crystal, space group, case, observed, theory, result
Ni2Al5 intermetallic, #166, +0.8% biaxial strain in the (0001) plane, -, LDA, "density of states within about 0.2 eV of the Fermi level 0.386 states/eV per atom; energy relative to the unstrained cell 1.197 meV/atom; mean in-plane stress, positive in tension 1.730 GPa"
tantalum manganese boride TaMnB4, #186, spins ferromagnetic, -, PBEsol, calculated band gap 0.00 eV
barium lead vanadium selenide BaPbV2Se6, #187, at 4 GPa, -, PBE, lattice constant a 6.814 Å; lattice constant c 5.672 Å; density 6.700 g/cm³; mean distance to the nearest neighbour 2.667 Å; shortest distance from V to its first shell of neighbours 2.476 Å; longest distance from V to its first shell of neighbours 2.494 Å
NiAs-type SnCu, -, at 9 GPa, SnCu (P63/mmc) at ambient pressure: volume 19.33 Å³/atom (diffraction), r2SCAN+D3(BJ), volume 16.9 Å³ per atom
Ru3Ir intermetallic, #25, +0.75% biaxial strain in the (010) plane, -, PBEsol, volume 13.6 Å³ per atom
scandium indium nitride ScInN2, #156, -, -, PBE, shear modulus (Hill average) 47.92 GPa; Young's modulus (Hill average) 128.0 GPa; elastic constant C11 211.4 GPa; elastic constant C12 109.9 GPa; elastic constant C13 93.99 GPa
S7 Se1 Sn2 Ti2, -, "two-dimensional structure, +0.8% uniaxial strain along a shortest lattice vector", -, PBEsol, work function 6.09 eV
barium calcium fluoride BaCaF4, #166, -0.75% biaxial strain in the (11-20) plane, -, PBE+D3, mean electron effective mass 0.51 electron masses